Computed values

compound; space group; case; experiment; theory; remark; result
Ga5AlSb6; Pm; As substituting for Sb (site 5 of 6), 1 in 12; -; DFT-HSE06; -; "theoretical largest energy gap near the Fermi level 0.574 eV; theoretical HOMO-LUMO gap 0.574 eV"
cubic Bi4Si3O12; I-43d; -; optical gap = 4.35 eV (single crystal, transmission cut-off wavelength); DFT-r2SCAN; -; "theoretical largest energy gap near the Fermi level 4.546 eV; theoretical HOMO-LUMO gap 4.546 eV"
orthorhombic ordered Na0.8Li0.2I; Immm; neutral point defect V_I (site 1 of 3), 50-atom cell; -; DFT-PBEsol; -; "theoretical largest energy gap near the Fermi level 2.881 eV; theoretical HOMO-LUMO gap 0.283 eV"
orthorhombic ordered Mg0.5Cd0.25Zn0.25Te; Pmm2; -; -; DFT-HSE06; -; "theoretical largest energy gap near the Fermi level 2.362 eV; theoretical HOMO-LUMO gap 2.362 eV"
orthorhombic CdZn5O6; C222; neutral point defect V_O (next to 1 Cd and 3 Zn), 24-atom cell; -; DFT-HSE06; -; "theoretical largest energy gap near the Fermi level 2.160 eV; theoretical HOMO-LUMO gap 2.160 eV"
γ-InSe; R3m; Nb substituting for In (site 2 of 2), 1 in 14; undoped InSe (γ, R3m): band gap = 1.25 eV (single crystal, 298 K, PL peak energy, exfoliated multilayer flake about 20 nm thick, photoluminescence); HSE06+D3(BJ); -; "theoretical largest energy gap near the Fermi level 1.232 eV; theoretical HOMO-LUMO gap 1.232 eV; total spin magnetic moment of the cell 2 μB; largest local magnetic moment (spin contribution) 1.419 μB"
tetragonal LiCd2InTe4; I-42m; point defect Sn_In, 1 in 4; -; DFT-PBEsol; doubtful: the moment doesn't fit the electron count, so bands are partly filled on this k-mesh; "theoretical largest energy gap near the Fermi level 0.502 eV; theoretical HOMO-LUMO gap 0.000 eV"
cubic ordered FrCl0.25Br0.75; Pm-3m; -; -; DFT-HSE06; -; "theoretical largest energy gap near the Fermi level 5.047 eV; theoretical HOMO-LUMO gap 5.047 eV"
orthorhombic SrSb2Se4; Fdd2; point defect I_Se (4-fold site), 1 in 16; -; DFT-HSE06; -; "theoretical largest energy gap near the Fermi level 1.280 eV; theoretical HOMO-LUMO gap 0.000 eV"
orthorhombic Cs4AuBr3; Cmmm; point defect Se_Br (site 1 of 2), 1 in 12; -; DFT-HSE06; -; "theoretical largest energy gap near the Fermi level 2.518 eV; theoretical HOMO-LUMO gap 1.233 eV; total spin magnetic moment of the cell 1 μB"
Cd5B3O9Cl; Cm; neutral B vacancy (site 2 of 2), 36-atom cell; -; GW (G0W0 from r2SCAN); -; "theoretical largest energy gap near the Fermi level 3.017 eV; theoretical HOMO-LUMO gap 3.017 eV"
monoclinic ordered Cd0.5Hg0.375Zn0.125S; Pm; point defect In_Hg (site 3 of 3), 8.33% In; -; MS-PBEl; -; "theoretical largest energy gap near the Fermi level 0.756 eV; theoretical HOMO-LUMO gap 0.000 eV"
tetragonal AgHg2BSe4; I-4; -; -; DFT-HSE06; -; "theoretical largest energy gap near the Fermi level 0.633 eV; theoretical HOMO-LUMO gap 0.633 eV"
beta-CsBiS2; P2_1/c; -; band gap = 1.43 eV (β, CsSbS2 type); DD-PBE0; -; "theoretical largest energy gap near the Fermi level 2.683 eV; theoretical HOMO-LUMO gap 2.683 eV"
monoclinic Ga7SeN8; Cm; middle pair; -; GW (G0W0 from r2SCAN); -; "theoretical largest energy gap near the Fermi level 2.028 eV; theoretical HOMO-LUMO gap 2.028 eV"
monoclinic TaOCl2Br; C2/m; neutral point defect V_O, 30-atom cell; -; vdW-DF2; doubtful: the moment doesn't fit the electron count, so bands are partly filled on this k-mesh; "theoretical largest energy gap near the Fermi level 1.723 eV; theoretical HOMO-LUMO gap 0.000 eV"
Ge7S3Se4; Cm; neutral S vacancy (site 1 of 3), 42-atom cell; -; DFT-HSE06; -; "theoretical largest energy gap near the Fermi level 0.298 eV; theoretical HOMO-LUMO gap 0.298 eV"
InGaN2; Cm; C substituting for N (site 8 of 8), 1 in 16; In0.5Ga0.5N (alloy, wurtzite, P63mc): band gap = 1.75 eV (film, 295 K, optical absorption); DFT-PBEsol; -; "theoretical largest energy gap near the Fermi level 0.420 eV; theoretical HOMO-LUMO gap 0.000 eV"
SrW2O6; C2/m; -; -; DD-r2SCANH; -; "theoretical largest energy gap near the Fermi level 3.256 eV; theoretical HOMO-LUMO gap 3.256 eV"
8H-ZnS; -; point defect I_S (site 4 of 4), 12.5% I; undoped ZnS (8H, P63mc): band gap = 3.83 eV; DFT-PBEsol; doubtful: the moment doesn't fit the electron count, so bands are partly filled on this k-mesh; "theoretical largest energy gap near the Fermi level 0.929 eV; theoretical HOMO-LUMO gap 0.000 eV"
LaY3O6; R3; -; -; DFT-HSE06; -; "theoretical largest energy gap near the Fermi level 5.732 eV; theoretical HOMO-LUMO gap 5.732 eV"
scheelite-type LuVO4; I4_1/a; point defect Ba_Lu, 1 in 4; undoped LuVO4 (I41/amd): band gap = 3.87 eV (luminescence excitation spectra); DFT-r2SCAN; -; "theoretical largest energy gap near the Fermi level 2.639 eV; theoretical HOMO-LUMO gap 0.029 eV"
ordered InSe0.75S0.25; -; point defect Cl_S (site 2 of 2) in a sheet, 1 in 4; -; DFT-HSE06; -; "theoretical largest energy gap near the Fermi level 2.005 eV; theoretical HOMO-LUMO gap 0.000 eV"
orthorhombic Cu2ZnSiSe4; Pmn2_1; point defect Ge_Se (site 3 of 3), 1 in 16; undoped Cu2ZnSiSe4 (wurtz-stannite, Pmn21): band gap = 2.2 eV (indirect, E parallel to c, extrapolated to 0 K); DFT-HSE06; doubtful: this method may have relaxed the cell to another structure than the given one; "theoretical largest energy gap near the Fermi level 1.049 eV; theoretical HOMO-LUMO gap 1.049 eV"